First-principles data

PBE0 run on orthorhombic CuSe3Br in Pmna finished: mean atomic volume = 26.8 A^3/atom [experiment: volume 24.80 Å³/atom (diffraction)]
LAK run on Ni3Ti-type HfPd3 finished: mean atomic volume = 16.6 A^3/atom [experiment: volume 15.57 Å³/atom (diffraction)]
PBE+D3 run on α-calcium silicon nitride finished: mean atomic volume = 12.0 A^3/atom [experiment: volume 12.11 Å³/atom (150 K, diffraction)]
BLYP run on orthorhombic sodium magnesium trifluoride in Pnma finished: mean atomic volume = 11.9 A^3/atom [experiment: volume 11.15 Å³/atom (25 K, diffraction)]
HSEsol run on beta-Ge3N4 in P63/m finished: mean atomic volume = 12.1 A^3/atom
r2SCANh run on Nb2SnC MAX phase in P63/mmc finished: mean atomic volume = 15.8 A^3/atom
PBE0 run on rock-salt manganous oxide in Fm-3m finished: mean atomic volume = 10.9 A^3/atom [experiment: volume 11.02 Å³/atom (diffraction)]
revPBE+D3 run on monoclinic Pb7O4(BO3)Br3 in C2/c finished: mean atomic volume = 21.5 A^3/atom [experiment: volume 21.17 Å³/atom (293 K, diffraction)]
AM05 run on α-caesium lead chloride finished: mean atomic volume = 36.6 A^3/atom [experiment: volume 35.22 Å³/atom (diffraction)]
rev-vdW-DF2 run on AlB2-type holmium diboride finished: mean atomic volume = 11.8 A^3/atom [experiment: volume 11.85 Å³/atom (diffraction)]
HSE06+D3 run on orthorhombic K2CuNbS4 in Fddd finished: mean atomic volume = 24.4 A^3/atom [experiment: volume 26.50 Å³/atom (diffraction)]
MACE-MPA-0 (a learned potential that was trained on PBE), at its own relaxed structure and not DFT's run on rock-salt MgS in Fm-3m finished: mean atomic volume = 17.7 A^3/atom [experiment: volume 17.61 Å³/atom (diffraction)]
PBE+D3 run on trigonal iron diiodide in P-3m1 (remark: D3 may have made this false) finished: mean atomic volume = 29.9 A^3/atom
B3LYP run on cubic Laves phase SmRh2 finished: mean atomic volume = 18.6 A^3/atom [experiment: volume 17.86 Å³/atom (diffraction)]
DFT (PBEsol) run on L12 Mn3Ir in Pm-3m finished: mean atomic volume = 11.9 A^3/atom
rVV10 run on Nb2AlC MAX phase finished: mean atomic volume = 14.8 A^3/atom